Relaxed structures from a DFT study of interstitial Ni in Sb2Te3 (R-3m)

They can include metastable forms and reference structures, such as a clean host or a free molecule. Learned potentials proposed many of the starting structures, and made any amorphous part.

A periodic cell (NiSb20Te30, charge +2, atomic moments summing to 1.5 μB), relaxed in r2SCAN+rVV10 with forces of up to 0.18 eV/Å left:
51
Lattice="10.7161 -3.7122 0 -4.2864 2.4748 -10.3073 0 14.8487 0" pbc="T T T"
Te 4.296 2.482 -10.291
Te -0.022 9.875 -10.289
Te 4.287 9.873 -10.301
Te 2.131 13.573 -10.281
Sb 2.248 1.293 -8.443
Sb -2.147 8.515 -8.402
Sb 4.217 12.407 -8.408
Sb -2.124 16.123 -8.391
Sb 6.443 1.19 -8.308
Sb 0.025 4.92 -8.329
Sb 4.308 4.97 -8.286
Sb 2.135 8.649 -8.324
Sb 6.418 8.657 -8.315
Sb 0.016 12.365 -8.283
Te 4.263 -0.013 -6.654
Te -2.15 3.706 -6.633
Te 2.145 3.694 -6.639
Te 6.422 3.693 -6.628
Te -0.026 7.403 -6.64
Te 4.258 7.436 -6.604
Te -2.172 11.069 -6.57
Te 2.13 11.136 -6.618
Te 6.447 11.159 -6.584
Te -0.069 14.856 -6.585
Ni -2.155 13.535 -6.056
Te 6.466 -1.262 -3.696
Te 0.002 2.448 -3.676
Te 4.298 2.448 -3.687
Te 8.583 2.457 -3.686
Te 6.431 6.137 -3.676
Te 2.159 6.152 -3.699
Te 0.012 9.861 -3.681
Te 4.293 9.855 -3.686
Te 2.174 13.563 -3.694
Te 8.577 9.85 -3.574
Sb 8.575 -2.409 -1.967
Sb 2.149 1.212 -2.008
Sb 6.434 1.258 -2.003
Sb 4.289 4.926 -1.963
Sb 8.572 4.944 -1.958
Sb 0.025 4.988 -2.017
Sb 2.13 8.638 -1.988
Sb 6.346 8.581 -1.968
Sb 4.291 12.371 -2.007
Sb 0.072 12.303 -1.925
Te 4.297 -0.022 -0.013
Te 2.131 3.669 -0.003
Te 6.426 3.696 -0.002
Te 10.705 3.688 -0.002
Te 2.155 11.104 0.001
Te 0.009 14.835 0

A periodic cell (NiSb20Te30), relaxed in r2SCAN+rVV10:
51
Lattice="10.7161 -3.7122 0 -4.2864 2.4748 -10.3073 0 14.8487 0" pbc="T T T"
Te 2.146 6.201 -10.3
Te 0.014 9.895 -10.269
Te 2.145 13.61 -10.287
Sb 6.451 1.195 -8.36
Sb 0.021 4.94 -8.36
Sb 6.434 8.663 -8.366
Sb -0.008 12.412 -8.35
Sb -2.139 16.089 -8.351
Sb 2.15 1.227 -8.328
Sb 4.314 4.924 -8.33
Sb -2.168 8.64 -8.307
Sb 2.151 8.7 -8.286
Sb 4.298 12.356 -8.311
Te 4.294 -0.006 -6.632
Te -2.16 3.697 -6.642
Te 2.139 3.718 -6.642
Te 6.421 3.69 -6.634
Te -0.03 7.438 -6.63
Te 6.415 11.068 -6.57
Te 2.105 11.159 -6.617
Te -0.013 14.872 -6.632
Te 4.392 7.487 -6.533
Te -2.252 11.224 -6.549
Ni 6.437 8.658 -5.163
Te 4.403 9.805 -3.76
Te 8.468 9.831 -3.778
Te 6.438 -1.218 -3.678
Te 0.004 2.468 -3.671
Te 4.304 2.49 -3.669
Te 8.566 2.481 -3.679
Te 2.157 6.164 -3.68
Te 6.445 6.26 -3.737
Te 0.041 9.875 -3.692
Te 2.175 13.597 -3.683
Sb 8.545 -2.45 -1.989
Sb 2.121 1.245 -1.955
Sb 6.411 1.278 -1.951
Sb 4.281 4.947 -1.963
Sb -0.007 4.961 -1.981
Sb 8.563 4.968 -2.001
Sb 2.156 8.623 -1.962
Sb -0.007 12.335 -2.021
Sb 4.309 12.389 -2.006
Sb 6.43 8.658 -1.93
Te 4.274 -0.018 -0.006
Te 8.574 0 -0.003
Te 2.155 3.729 0
Te 0.002 7.425 -0.023
Te 8.575 7.425 -0.002
Te 2.132 11.138 -0.042
Te -0.003 14.834 -0.012

A periodic cell (NiSb20Te30, charge +1, atomic moments summing to 0.7 μB), relaxed in r2SCAN+rVV10 with forces of up to 0.12 eV/Å left:
51
Lattice="10.7161 -3.7122 0 -4.2864 2.4748 -10.3073 0 14.8487 0" pbc="T T T"
Te 4.268 9.88 -10.299
Te -2.121 13.579 -10.301
Te -4.274 17.289 -10.289
Sb 2.23 1.245 -8.501
Sb 0.014 4.921 -8.359
Sb -2.154 8.524 -8.448
Sb 6.382 8.599 -8.401
Sb 6.411 1.193 -8.346
Sb 4.273 4.946 -8.326
Sb 2.099 8.677 -8.328
Sb 4.276 12.352 -8.314
Sb -2.139 16.133 -8.337
Sb -0.14 12.501 -7.983
Te 4.258 -0.021 -6.654
Te 2.144 3.689 -6.682
Te 6.413 3.698 -6.667
Te -0.044 7.399 -6.667
Te -2.178 3.742 -6.638
Te 4.226 7.429 -6.642
Te 6.567 11.021 -6.607
Te 2.113 11.15 -6.556
Te -2.33 11.07 -6.546
Te -0.012 15.162 -6.431
Ni -1.753 13.477 -6.115
Te 6.485 -1.302 -3.707
Te 0.03 2.442 -3.734
Te 4.31 2.429 -3.718
Te 8.574 2.47 -3.709
Te 6.415 6.146 -3.678
Te 2.157 6.179 -3.707
Te -0.001 9.876 -3.688
Te 4.3 9.856 -3.695
Te 2.155 13.528 -3.725
Te 8.596 9.82 -3.636
Sb 2.166 1.183 -2.084
Sb 0.027 4.952 -2.074
Sb 8.54 -2.492 -1.955
Sb 6.411 1.25 -2.03
Sb 8.567 4.952 -1.974
Sb 6.361 8.615 -1.991
Sb 2.13 8.651 -1.974
Sb 4.33 12.347 -1.986
Sb 4.277 4.986 -1.932
Sb 0.068 12.308 -1.925
Te 4.292 -0.016 -0.043
Te 8.577 0.001 -0.01
Te 2.115 3.679 -0.018
Te 6.414 3.71 -0.012
Te 10.697 3.663 -0.042
Te 4.269 7.411 -0.033
Te 6.421 11.082 -0.013

A periodic cell (NiSb20Te30, charge +3, atomic moments summing to 2.2 μB), relaxed in r2SCAN+rVV10 with forces of up to 0.14 eV/Å left:
51
Lattice="10.7161 -3.7122 0 -4.2864 2.4748 -10.3073 0 14.8487 0" pbc="T T T"
Te 4.291 2.503 -10.286
Te 2.143 6.17 -10.305
Te -0.025 9.881 -10.278
Te 6.424 13.609 -10.304
Te 2.143 13.566 -10.247
Sb 2.233 1.322 -8.432
Sb -2.151 8.501 -8.398
Sb 6.402 8.613 -8.38
Sb 4.169 12.413 -8.435
Sb -2.163 16.13 -8.419
Sb 6.422 1.199 -8.291
Sb 0.01 4.925 -8.331
Sb 4.297 4.974 -8.263
Sb 2.116 8.643 -8.314
Sb -0.012 12.366 -8.239
Te 4.233 0.006 -6.652
Te -2.166 3.708 -6.632
Te 2.125 3.714 -6.618
Te 6.416 3.708 -6.606
Te -0.027 7.403 -6.625
Te 4.27 7.45 -6.611
Te -2.215 11.045 -6.582
Te 2.138 11.126 -6.614
Te 6.536 11.051 -6.618
Te -0.072 14.886 -6.568
Ni -2.078 13.492 -5.977
Te 6.462 -1.237 -3.707
Te 0.006 2.445 -3.685
Te 8.588 2.447 -3.712
Te 4.298 2.465 -3.69
Te 2.183 6.147 -3.716
Te 6.445 6.142 -3.688
Te 0.027 9.856 -3.681
Te 4.317 9.861 -3.697
Te 2.171 13.567 -3.698
Te 8.585 9.878 -3.516
Sb 0.034 4.98 -2.051
Sb 4.283 12.377 -2.054
Sb 8.566 -2.365 -1.96
Sb 2.151 1.222 -2.014
Sb 6.426 1.266 -1.998
Sb 4.301 4.931 -1.955
Sb 8.587 4.923 -1.98
Sb 2.146 8.633 -1.999
Sb 6.346 8.567 -1.959
Sb 0.086 12.291 -1.901
Te 4.293 -0.007 -0.019
Te 2.127 3.672 -0.009
Te -0.005 7.373 -0.018
Te 8.579 7.385 -0.003
Te 2.18 11.111 -0.004

A periodic cell (NiSb38Te57, charge +2, atomic moments summing to 1.6 μB), relaxed in r2SCAN+rVV10:
96
Lattice="-4.2864 9.8991 -10.3073 -15.0026 3.7122 0 -4.2864 12.3739 10.3073" pbc="T T T"
Sb -12.882 12.338 -8.345
Sb -17.174 12.368 -8.347
Sb -8.58 12.37 -8.304
Te -15.01 11.132 -6.66
Te -17.133 14.842 -6.669
Te -12.857 14.819 -6.662
Te -8.587 14.852 -6.667
Te -4.281 7.414 -6.644
Te -10.717 11.131 -6.645
Te -6.407 11.14 -6.647
Te -10.733 6.182 -3.656
Te -6.43 6.191 -3.659
Te -12.862 9.906 -3.659
Te -8.573 9.896 -3.668
Te -4.27 9.894 -3.653
Te -6.423 13.624 -3.66
Te -17.158 17.313 -3.65
Te -17.139 9.905 -3.639
Te -15.004 13.628 -3.63
Te -10.717 13.631 -3.65
Te -8.552 17.316 -3.641
Te -12.854 17.452 -3.643
Sb -8.562 4.95 -1.997
Sb -4.266 4.988 -1.952
Sb -14.973 8.669 -1.956
Sb -10.714 8.664 -1.996
Sb -6.426 8.66 -1.991
Sb -17.153 12.369 -1.958
Sb -12.85 12.397 -1.992
Sb -8.57 12.386 -1.994
Sb -19.293 16.087 -1.985
Sb -15.032 16.116 -1.968
Sb -17.143 19.772 -1.952
Sb -8.539 19.78 -1.956
Sb -12.864 4.966 -1.949
Sb -10.64 16.112 -1.936
Sb -6.42 16.083 -1.948
Sb -12.838 19.81 -1.783
Te -10.714 3.731 0.025
Te -6.429 3.709 0.004
Te -2.144 3.692 -0.023
Te -12.847 7.43 0.002
Te -8.572 7.398 -0.032
Te -4.29 7.442 0.007
Te -14.98 11.124 0.027
Te -10.729 11.145 -0.026
Te -6.421 11.149 -0.018
Te -12.851 14.845 0.027
Te -8.577 14.848 -0.02
Te -17.154 14.861 0.004
Te -19.277 18.547 0.007
Te -15.01 18.546 0.025
Te -10.705 18.551 0.033
Te -21.455 22.285 -0.019
Te -17.144 22.258 0.001
Te -12.859 22.298 0.035
Te -8.583 22.268 0.003
Sb -8.593 9.885 1.791
Sb -10.788 13.583 1.944
Sb -10.703 6.134 1.953
Sb -6.488 6.146 1.959
Sb -14.995 6.173 1.951
Sb -17.168 9.901 1.962
Sb -12.893 9.918 1.964
Sb -4.287 9.926 1.96
Sb -15.007 13.611 1.958
Sb -6.399 13.578 1.976
Sb -17.141 17.32 1.996
Sb -12.861 17.312 1.999
Sb -8.582 17.296 2
Sb -19.281 21.04 1.963
Sb -15.007 21.037 1.996
Sb -10.715 21.033 2.003
Te -15.002 8.662 3.633
Te -17.163 12.368 3.635
Te -6.425 16.067 3.637
Te -10.6 8.72 3.683
Te -6.535 8.715 3.657
Te -8.575 12.242 3.654
Te -12.874 12.382 3.652
Te -19.276 16.094 3.66
Te -15.004 16.071 3.668
Te -10.715 16.064 3.655
Te -17.162 19.804 3.659
Te -12.859 19.802 3.672
Ni -8.567 9.893 5.158
Te -6.543 11.075 6.63
Te -14.985 11.138 6.68
Te -10.613 11.079 6.655
Te -17.148 14.847 6.681
Te -12.847 14.842 6.672
Te -8.576 14.88 6.671
Te -19.301 18.567 6.672
Sb -14.982 13.607 8.351
Sb -10.659 13.647 8.351
Sb -6.441 13.665 8.358

A periodic cell (NiSb38Te57, charge +1, atomic moments summing to 0.9 μB), relaxed in r2SCAN+rVV10:
96
Lattice="-4.2864 9.8991 -10.3073 -15.0026 3.7122 0 -4.2864 12.3739 10.3073" pbc="T T T"
Sb -17.143 12.381 -8.318
Sb -12.911 12.351 -8.331
Sb -8.52 12.351 -8.316
Te -4.297 7.428 -6.613
Te -10.713 11.021 -6.572
Te -15.01 11.143 -6.611
Te -6.415 11.142 -6.607
Te -17.14 14.85 -6.592
Te -12.857 14.832 -6.603
Te -8.564 14.837 -6.618
Ni -10.722 8.665 -5.176
Te -6.414 6.179 -3.659
Te -10.71 6.306 -3.692
Te -12.766 9.846 -3.686
Te -8.663 9.845 -3.694
Te -17.135 9.892 -3.66
Te -4.292 9.894 -3.66
Te -14.989 13.603 -3.656
Te -10.719 13.616 -3.665
Te -6.44 13.611 -3.654
Te -17.156 17.316 -3.667
Te -12.852 17.317 -3.672
Te -8.566 17.319 -3.655
Sb -12.895 4.974 -1.974
Sb -6.42 8.645 -1.959
Sb -14.991 8.654 -1.972
Sb -17.137 12.362 -1.961
Sb -12.834 12.392 -1.961
Sb -8.599 12.392 -1.959
Sb -19.304 16.082 -1.951
Sb -15.001 16.087 -1.977
Sb -10.705 16.097 -1.952
Sb -17.154 19.792 -1.987
Sb -12.859 19.784 -1.983
Sb -8.575 19.787 -1.954
Sb -4.286 4.94 -1.948
Sb -8.516 4.966 -1.942
Sb -6.419 16.079 -1.946
Sb -10.707 8.662 -1.824
Te -14.996 3.721 0.01
Te -6.438 3.713 -0.014
Te -2.144 3.7 0.03
Te -12.862 7.417 0.034
Te -8.559 7.42 0.033
Te -4.296 7.428 0
Te -15.004 11.131 0.018
Te -6.433 11.132 0.017
Te -10.713 11.153 0.037
Te -12.856 14.843 0.017
Te -8.571 14.836 0.005
Te -17.142 14.858 0.03
Te -15 18.544 -0.005
Te -19.279 18.561 0.017
Te -10.71 18.563 0.016
Te -21.419 22.269 0.039
Te -17.155 22.275 0.005
Te -12.852 22.278 0.001
Te -10.697 3.704 0.051
Sb -15.005 21.029 1.897
Sb -14.982 6.192 2.022
Sb -10.707 6.187 2.016
Sb -6.424 6.167 2.024
Sb -17.136 9.915 1.982
Sb -12.856 9.905 2.016
Sb -8.562 9.906 2.021
Sb -4.295 9.901 1.984
Sb -15.008 13.595 1.994
Sb -10.712 13.61 2.019
Sb -6.411 13.611 1.986
Sb -17.115 17.294 1.986
Sb -12.884 17.296 1.979
Sb -8.579 17.328 1.992
Sb -10.715 21.043 1.994
Sb -19.298 21.054 1.989
Te -15.006 8.672 3.701
Te -10.711 8.67 3.713
Te -6.423 8.656 3.706
Te -17.148 12.376 3.695
Te -12.861 12.373 3.706
Te -8.557 12.38 3.706
Te -19.272 16.085 3.686
Te -14.997 16.078 3.697
Te -10.728 16.091 3.687
Te -6.421 16.088 3.691
Te -17.06 19.846 3.736
Te -12.939 19.835 3.723
Te -15.007 11.138 6.641
Te -10.713 11.127 6.63
Te -6.419 11.128 6.642
Te -8.571 14.845 6.635
Te -12.856 14.864 6.646
Te -19.296 18.55 6.641
Te -17.145 14.861 6.652
Sb -14.997 13.623 8.331
Sb -10.718 13.609 8.328
Sb -6.448 13.599 8.335

A periodic cell (NiSb38Te57), relaxed in r2SCAN+rVV10:
96
Lattice="-4.2864 9.8991 -10.3073 -15.0026 3.7122 0 -4.2864 12.3739 10.3073" pbc="T T T"
Sb -17.141 12.374 -8.341
Sb -12.851 12.381 -8.336
Sb -8.571 12.374 -8.339
Te -4.287 7.434 -6.63
Te -10.71 11.142 -6.635
Te -6.429 11.139 -6.635
Te -14.989 11.155 -6.629
Te -17.151 14.842 -6.635
Te -12.849 14.865 -6.637
Te -8.57 14.86 -6.634
Te -10.71 6.177 -3.702
Te -6.419 6.164 -3.715
Te -17.132 9.91 -3.703
Te -12.85 9.901 -3.702
Te -8.563 9.897 -3.701
Te -4.275 9.904 -3.698
Te -14.998 13.622 -3.709
Te -10.718 13.626 -3.703
Te -6.41 13.616 -3.695
Te -17.105 17.336 -3.696
Te -12.833 17.348 -3.709
Te -8.548 17.326 -3.694
Sb -12.852 4.948 -1.992
Sb -8.562 4.94 -2.004
Sb -4.275 4.944 -2.011
Sb -6.417 8.634 -2.012
Sb -14.992 8.667 -1.992
Sb -10.706 8.66 -2.01
Sb -17.123 12.377 -2.005
Sb -12.847 12.375 -1.994
Sb -8.583 12.395 -2.01
Sb -19.24 16.106 -2.003
Sb -14.971 16.09 -2
Sb -10.698 16.094 -1.988
Sb -6.407 16.093 -2
Sb -17.127 19.813 -1.985
Sb -12.84 19.796 -1.99
Sb -8.555 19.794 -1.98
Te -6.415 11.139 -0.093
Te -10.708 3.71 -0.014
Te -6.419 3.729 -0.009
Te -2.137 3.714 -0.017
Te -12.853 7.424 -0.014
Te -8.565 7.394 -0.037
Te -4.277 7.397 -0.038
Te -14.994 11.138 -0.015
Te -10.725 11.145 -0.036
Te -12.828 14.838 -0.001
Te -17.1 14.862 -0.028
Te -8.573 14.86 -0.031
Te -15 18.549 0.013
Te -19.25 18.577 -0.022
Te -10.713 18.558 -0.004
Te -21.416 22.268 -0.001
Te -17.133 22.286 -0.009
Te -12.862 22.278 -0.003
Sb -8.628 9.843 1.93
Sb -4.196 9.844 1.925
Sb -15.005 6.178 1.959
Sb -10.725 6.185 1.988
Sb -6.419 6.193 1.953
Sb -17.127 9.892 1.986
Sb -12.854 9.878 1.981
Sb -14.976 13.591 1.998
Sb -10.688 13.601 1.951
Sb -6.41 13.669 1.953
Sb -17.139 17.314 1.959
Sb -12.849 17.314 1.98
Sb -8.555 17.33 1.991
Sb -19.286 21.046 1.997
Sb -15.003 21.031 1.977
Sb -10.718 21.034 1.975
Ni -6.408 11.079 2.477
Te -15 8.649 3.675
Te -10.766 8.632 3.723
Te -6.415 8.705 3.706
Te -17.075 12.338 3.727
Te -8.5 12.336 3.694
Te -12.819 12.366 3.673
Te -19.331 16.049 3.704
Te -15.003 16.079 3.677
Te -10.697 16.066 3.674
Te -6.421 16.153 3.726
Te -17.144 19.786 3.682
Te -12.856 19.796 3.679
Te -14.975 11.13 6.61
Te -6.417 11.124 6.634
Te -10.69 11.156 6.609
Te -17.14 14.846 6.614
Te -12.855 14.829 6.598
Te -8.551 14.83 6.597
Te -19.285 18.554 6.613
Sb -14.985 13.616 8.315
Sb -10.704 13.61 8.307
Sb -6.425 13.617 8.32
Te -19.283 16.081 10.298

A periodic cell (NiSb20Te30), relaxed in r2SCAN+rVV10 with forces of up to 0.13 eV/Å left:
51
Lattice="10.7161 -3.7122 0 -4.2864 2.4748 -10.3073 0 14.8487 0" pbc="T T T"
Te 0.024 2.484 -10.294
Te -2.146 6.175 -10.3
Te 2.142 6.194 -10.286
Te 2.168 13.632 -10.298
Te -4.283 17.31 -10.302
Sb -2.155 8.652 -8.361
Sb 0.033 12.375 -8.362
Sb -2.127 16.067 -8.359
Sb 2.16 1.234 -8.336
Sb 6.441 1.217 -8.333
Sb 0 4.955 -8.28
Sb 4.32 4.966 -8.331
Sb 2.103 8.638 -8.261
Sb 6.417 8.638 -8.341
Sb 4.272 12.346 -8.308
Te 6.424 11.132 -6.651
Te -2.154 11.153 -6.68
Te -0.002 14.853 -6.657
Te 4.279 -0.001 -6.615
Te -2.163 3.705 -6.63
Te 6.419 3.747 -6.634
Te 2.153 3.757 -6.622
Te -0.039 7.44 -6.559
Te 4.287 7.443 -6.6
Te 2.108 11.152 -6.607
Te 4.309 2.306 -3.789
Te 8.594 2.392 -3.755
Te 2.139 6.198 -3.778
Te 6.504 6.205 -3.805
Te 6.471 -1.264 -3.667
Te 0.057 2.459 -3.68
Te 0.077 9.926 -3.728
Te 4.307 9.915 -3.714
Te 8.661 9.934 -3.707
Te 2.157 13.58 -3.635
Sb 4.153 4.805 -2.098
Sb 8.557 4.93 -2.082
Sb 8.606 -2.453 -1.985
Sb 2.137 1.213 -1.954
Sb 6.43 1.214 -2.005
Sb -0.006 4.967 -2.002
Sb 2.157 8.668 -2.047
Sb 6.448 8.659 -2.047
Sb -0.006 12.38 -1.982
Sb 4.305 12.363 -1.928
Ni 6.213 5.987 -1.268
Te 8.594 0.022 -0.007
Te 0.038 7.417 0
Te 4.321 7.38 -0.01
Te 8.492 7.376 -0.016
Te 2.156 11.121 -0.021

A periodic cell (NiSb20Te30), relaxed in r2SCAN+rVV10 with forces of up to 0.15 eV/Å left:
51
Lattice="10.7161 -3.7122 0 -4.2864 2.4748 -10.3073 0 14.8487 0" pbc="T T T"
Sb 2.163 1.2 -8.378
Sb 4.346 4.941 -8.372
Sb 2.185 8.629 -8.386
Sb 6.481 8.637 -8.36
Sb 0.054 12.34 -8.387
Sb -2.089 16.074 -8.362
Sb 6.428 1.206 -8.252
Sb 0.026 4.898 -8.342
Sb -2.122 8.627 -8.315
Sb 4.323 12.361 -8.312
Te 2.16 3.708 -6.687
Te 0.021 7.406 -6.661
Te 4.312 7.42 -6.676
Te 2.165 11.111 -6.668
Te 0.011 14.849 -6.67
Te 4.272 -0.004 -6.577
Te -2.114 3.702 -6.61
Te 6.419 3.725 -6.609
Te -2.122 11.115 -6.645
Te 6.463 11.154 -6.648
Te 6.458 -1.242 -3.785
Te 0.088 2.443 -3.833
Te 4.378 2.48 -3.753
Te 8.634 9.739 -3.787
Te 2.207 13.501 -3.772
Te 8.608 2.476 -3.742
Te 2.262 6.183 -3.742
Te 6.472 6.15 -3.661
Te 0.067 9.862 -3.681
Te 4.376 9.867 -3.702
Sb 8.549 -2.567 -2.109
Sb 2.168 1.203 -2.094
Sb 6.468 1.229 -2.063
Sb 0.043 4.961 -2.058
Sb 4.312 4.933 -2.006
Sb 8.609 4.922 -1.957
Sb 6.465 8.633 -1.975
Sb 2.21 8.657 -2.018
Sb 0.044 12.345 -2.033
Sb 4.328 12.371 -2.022
Ni -0.083 2.403 -1.268
Te 8.636 -0.056 -0.019
Te 0.029 0.025 -0.009
Te 4.35 -0.026 -0.011
Te 2.095 3.641 -0.042
Te 6.468 3.673 -0.042
Te 0.052 7.427 -0.013
Te 4.317 7.39 -0.018
Te 8.625 7.416 -0.006
Te 2.194 11.13 -0.032
Te 6.466 11.113 -0.011

A periodic cell (NiSb38Te57), relaxed in r2SCAN+rVV10:
96
Lattice="-4.2864 9.8991 -10.3073 -15.0026 3.7122 0 -4.2864 12.3739 10.3073" pbc="T T T"
Sb -17.162 12.353 -8.36
Sb -12.873 12.347 -8.342
Sb -8.58 12.36 -8.336
Te -4.354 7.373 -6.665
Te -15.013 11.124 -6.662
Te -10.709 11.11 -6.661
Te -17.156 14.825 -6.659
Te -12.867 14.831 -6.655
Te -8.581 14.842 -6.661
Te -6.43 11.194 -6.626
Te -12.867 9.881 -3.661
Te -8.564 9.875 -3.653
Te -15.014 13.602 -3.659
Te -10.716 13.571 -3.671
Te -17.157 17.311 -3.661
Te -12.869 17.318 -3.654
Te -10.719 6.209 -3.647
Te -6.433 6.178 -3.641
Te -17.155 9.894 -3.645
Te -4.299 9.89 -3.647
Te -6.428 13.617 -3.641
Te -8.574 17.317 -3.641
Sb -4.286 4.945 -1.961
Sb -8.569 4.95 -1.976
Sb -14.996 8.661 -1.965
Sb -10.707 8.66 -1.959
Sb -6.429 8.664 -1.96
Sb -12.858 12.349 -1.994
Sb -17.148 12.372 -1.961
Sb -8.571 12.362 -1.973
Sb -19.287 16.082 -1.959
Sb -15.007 16.083 -1.988
Sb -10.711 16.057 -1.987
Sb -6.423 16.085 -1.957
Sb -17.158 19.815 -2.004
Sb -12.876 19.815 -1.976
Sb -8.527 19.823 -1.977
Sb -12.858 4.953 -1.942
Te -10.702 18.555 -0.09
Te -10.724 3.694 0.021
Te -6.443 3.706 -0.001
Te -2.144 3.699 0.001
Te -12.858 7.429 0.001
Te -8.586 7.419 0.007
Te -4.295 7.413 0.001
Te -15.007 11.132 0
Te -6.436 11.13 -0.003
Te -10.724 11.151 0.002
Te -17.149 14.839 0.003
Te -12.871 14.798 -0.028
Te -8.581 14.821 -0.018
Te -19.286 18.55 -0.002
Te -15.046 18.569 -0.029
Te -21.417 22.276 -0.012
Te -17.13 22.256 -0.001
Te -12.879 22.273 -0.013
Sb -13.065 17.195 1.843
Sb -4.314 9.873 1.946
Sb -15.025 6.174 1.978
Sb -10.738 6.171 1.973
Sb -6.452 6.165 1.968
Sb -17.164 9.873 1.955
Sb -12.875 9.885 1.964
Sb -8.596 9.884 1.957
Sb -15.044 13.571 1.989
Sb -10.735 13.61 1.97
Sb -6.443 13.598 1.97
Sb -17.183 17.29 1.987
Sb -8.58 17.262 1.968
Sb -19.297 21.008 1.976
Sb -14.995 21.004 1.976
Sb -10.755 21.042 1.968
Ni -10.974 18.42 2.44
Te -15.002 8.662 3.645
Te -10.721 8.656 3.647
Te -6.436 8.655 3.639
Te -17.168 12.345 3.648
Te -8.585 12.377 3.644
Te -19.305 16.062 3.649
Te -12.861 12.37 3.655
Te -15.063 16.038 3.716
Te -6.375 16.048 3.679
Te -10.721 16.118 3.702
Te -17.137 19.788 3.654
Te -12.826 19.758 3.71
Te -15.024 11.147 6.648
Te -10.733 11.154 6.638
Te -6.435 11.135 6.663
Te -17.117 14.857 6.66
Te -12.856 14.862 6.654
Te -8.569 14.851 6.658
Te -19.279 18.55 6.671
Sb -10.713 13.622 8.34
Sb -6.426 13.612 8.342
Sb -14.988 13.607 8.371
Te -19.274 16.088 10.295

A periodic cell (NiSb20Te30, charge +1, atomic moments summing to 0.7 μB), relaxed in r2SCAN+rVV10:
51
Lattice="10.7161 -3.7122 0 -4.2864 2.4748 -10.3073 0 14.8487 0" pbc="T T T"
Te 4.275 2.472 -10.304
Te -2.113 6.168 -10.303
Te -4.27 9.888 -10.29
Sb 2.23 8.697 -8.502
Sb -2.15 15.972 -8.453
Sb 6.391 1.196 -8.408
Sb -2.139 8.73 -8.351
Sb 0.016 12.371 -8.362
Sb 2.102 1.276 -8.327
Sb 4.282 4.955 -8.321
Sb 6.412 8.645 -8.344
Sb 4.275 12.392 -8.325
Sb -0.133 5.097 -7.979
Te 4.267 7.424 -6.655
Te 2.148 11.137 -6.681
Te 6.414 11.145 -6.665
Te -0.039 14.847 -6.669
Te 4.23 0.024 -6.646
Te 6.578 3.612 -6.617
Te 2.119 3.746 -6.559
Te -2.175 11.182 -6.648
Te -2.327 3.663 -6.547
Te -0.018 7.762 -6.434
Ni -1.738 6.058 -6.102
Te 6.418 -1.256 -3.678
Te 0.004 2.472 -3.689
Te 4.305 2.452 -3.704
Te 2.158 6.123 -3.727
Te 6.489 6.139 -3.713
Te 0.033 9.884 -3.74
Te 4.317 9.874 -3.724
Te 8.577 9.911 -3.717
Te 2.165 13.621 -3.711
Te 8.606 2.42 -3.628
Sb 2.17 8.634 -2.093
Sb 0.032 12.397 -2.081
Sb 8.572 -2.452 -1.985
Sb 2.132 1.245 -1.982
Sb 6.366 1.217 -1.997
Sb 4.33 4.947 -1.997
Sb 8.537 4.959 -1.951
Sb 6.419 8.698 -2.036
Sb 0.075 4.903 -1.915
Sb 4.285 12.432 -1.928
Te 4.273 0.006 -0.036
Te 6.422 3.681 -0.014
Te 4.295 7.428 -0.046
Te 8.579 7.446 -0.012
Te 2.122 11.126 -0.023
Te 6.42 11.154 -0.017
Te -0.012 14.816 -0.049

A periodic cell (NiSb20Te30, charge +2, net moment 2 μB), relaxed in HSE06:
51
Lattice="10.7161 -3.7122 0 -4.2864 2.4748 -10.3073 0 14.8487 0" pbc="T T T"
Te 0 2.46 -10.304
Te 2.147 6.202 -10.301
Te 0.005 9.908 -10.283
Te 2.147 13.612 -10.255
Sb 0.023 4.944 -8.352
Sb 6.436 8.667 -8.41
Sb -0.001 12.414 -8.351
Sb -2.1 16.085 -8.363
Sb 2.154 1.232 -8.307
Sb 6.426 1.163 -8.337
Sb 4.297 4.914 -8.338
Sb -2.18 8.6 -8.278
Sb 2.128 8.691 -8.308
Sb 4.232 12.357 -8.333
Te -2.146 3.7 -6.665
Te 2.144 3.741 -6.656
Te 6.402 3.682 -6.651
Te 6.427 11.096 -6.65
Te 4.278 -0.005 -6.643
Te -0.028 7.442 -6.639
Te 4.331 7.465 -6.611
Te -2.211 11.191 -6.622
Te 2.104 11.162 -6.635
Te -0.006 14.873 -6.645
Ni 6.436 8.658 -5.159
Te 6.459 -1.209 -3.663
Te 0 2.446 -3.656
Te 8.583 2.479 -3.667
Te 2.151 6.163 -3.666
Te 6.434 6.229 -3.658
Te 4.356 9.843 -3.687
Te 0.04 9.873 -3.676
Te 8.531 9.855 -3.7
Te 2.174 13.591 -3.672
Te 4.29 2.486 -3.648
Sb 8.563 -2.442 -1.984
Sb 2.122 1.24 -1.961
Sb 6.435 1.311 -1.973
Sb 4.243 4.95 -1.952
Sb -0.01 4.957 -1.998
Sb 8.629 4.965 -1.979
Sb 2.149 8.624 -1.962
Sb 0.017 12.342 -1.999
Sb 4.323 12.429 -2.034
Sb 6.426 8.654 -1.891
Te -0.001 7.422 -0.053
Te 8.573 0 -0.003
Te 2.144 3.727 -0.006
Te 8.573 7.424 -0.002
Te 2.14 11.127 -0.029
Te -0.002 14.832 -0.01
